crystal; space group; case; method; remark; result; measured
Pd3AuInSn; P3m1; -; r2SCAN meta-GGA; -; ρ_0 × λ (∥ c) 10.90 10⁻¹⁶ Ω m²; -
AlAsO4; P3121; +0.75% biaxial strain in the (0001) plane; HSE06+BSE; -; "ground-state direct-exciton binding energy 1.526 eV; spectral position of the lowest-energy bright exciton 5.260 eV; index of refraction n at a wavelength of 589 nm accounting for electron-hole attraction 1.655"; unstrained AlAsO4 (trigonal, P3121): refractive index 1.596 (at 589.6 nm)
In3Al3P5Sb; Cm; -; HISS; -; computed E_gap 1.93 eV; -
Y6NbS12; R-3; -; rMS-RPBEl; -; computed E_gap 0.00 eV; -
NiCu3; Pmmm; -; HSE06 hybrid DFT; -; ΔE_f 0.07 eV per atom; -
GaAl3Sb4; R3m; -; r2SCAN meta-GGA; -; "crystal density 4.515 g/cm³; mean nearest-neighbor separation 2.667 Å; cell parameter a 4.362 Å; c 42.71 Å; average of the 4 shortest interatomic distances from the Sb site 2.670 Å"; -
Ba2OsBiO6; R-3; -1.5% uniaxial strain along [1-100]; SOGGA; not the ground state; largest atomic spin magnetic moment 1.978 μB; -
Mg2ZnSn3O6; Fmm2; -; DFT (PBEsol); -; ΔE_f -1.69 eV per atom; -
β-BiTaO4; -; -; HSE06 hybrid DFT; -; V/N 13.7 Å3/atom; BiTaO4 (Pnna): volume 13.72 Å³/atom (diffraction)
RhPd3Zn4; P4/mmm; -; HSE06 hybrid DFT; -; V/N 13.9 Å3/atom; -
Mg2Y2HgAu3; I4mm; -; TM; -; V/N 20.5 Å3/atom; -
LaBiFeAlO6; R3; -; HSE06 hybrid DFT; not the ground state; computed E_gap 3.09 eV; -
CoPtGe; F-43m; -; HSE06 hybrid DFT; "doubtful: a missing or small moment may come from starting with too little spin, or none; without LO-TO splitting"; top zone-centre optical mode 265 cm^-1; -
wurtzite BeSe; -; -; r²SCAN+D3(BJ); without LO-TO splitting; top zone-centre optical mode 571 cm^-1; BeSe (F-43m): highest zone-centre phonon 501 cm⁻¹ (film, Raman scattering)
MgHfCu4Zn2; P4/mmm; -; r2SCAN meta-GGA; -; DOS within ~0.2 eV of E_F 0.332 states/eV per atom; -
ScNaTe2; P-421m; -; evGW@r²SCAN; -; computed smallest direct gap 2.227 eV; -
In3AlSb2Te6; C2/m; -; SevenNet-0 (machine-learned potential); -; "shear modulus (VRH average) 14.35 GPa; VRH Young's modulus 37.14 GPa; highest zone-center phonon frequency of the computed cell 189.8 cm^-1; energy relative to the composition-weighted average of InSbTe2 and InAlTe2 in their R-3m forms 2.857 meV per atom; ν_H 0.294; longitudinal sound speed in the polycrystalline material 2.889 km s⁻¹"; -
V2NbFe; Fm-3m; -; DFT (PBEsol); -; "DOS within ~0.2 eV of E_F 0.663 states/eV per atom; average Fermi velocity 4.068 10⁵ m/s; shear modulus (VRH average) 92.19 GPa; VRH Young's modulus 242.4 GPa; single-crystal elastic constant C11 396.6 GPa; single-crystal elastic constant C12 128.3 GPa"; -
Ta2NbS6; Cm; -; DFT-LDA; -; ΔE_f -1.21 eV per atom; -
Li2KI3; P-4m2; pressure: 4 GPa; DFT (PBEsol); without LO-TO splitting; top zone-centre optical mode 433 cm^-1; -
TiPtGa; P63/mmc; -; HSE06 hybrid DFT; -; lowest optical-branch frequency at the BZ center (negative for an imaginary mode) 83.71 cm^-1; -
Al2BP3; P3m1; +2% strain applied along the [0001] axis; HSE06 hybrid DFT; -; computed smallest direct gap 2.173 eV; -
Ga2AlP2As; P-3m1; at 6 GPa; GFN1-xTB (tight binding); without LO-TO splitting; top zone-centre optical mode 264 cm^-1; -
Ta3Ti3Ge2Si; P-62m; using the Zr3Ti3Ge2Si cell parameters; r2SCAN meta-GGA; -; DOS within ~0.2 eV of E_F 0.879 states/eV per atom; -